DFT results

formula & space group & case & lab value & functional & remark & total (electronic + ionic) dielectric constant \\
\hline
MgCdSeTe & Cc & - & - & PBEsol & - & 9.3 \\
CaAuO$_{2}$ (calcium gold oxide) & C2/m & with the lattice vectors of SrAuO$_{2}$ & - & PBEsol & - & 26.9 \\
germania & Pna2$_{1}$ & uniaxial strain ∥ [100]: -1% & unstrained GeO2 (P42/mnm): static permittivity = 14.5 (single crystal, in the basal plane, infrared reflectance) & r2SCAN & - & 5.1 \\
HgBeZn2S2Se2 & P2 & - & - & PBEsol & doubtful & 11.6 \\